Computed values

PtCu3 (No. 166) / PET-OMAD-S (machine-learned potential) / formation energy: -0.06 eV per atom [observed: PtCu3 (Pm-3m): formation enthalpy -43.19 kJ/mol (powder, direct synthesis calorimetry)]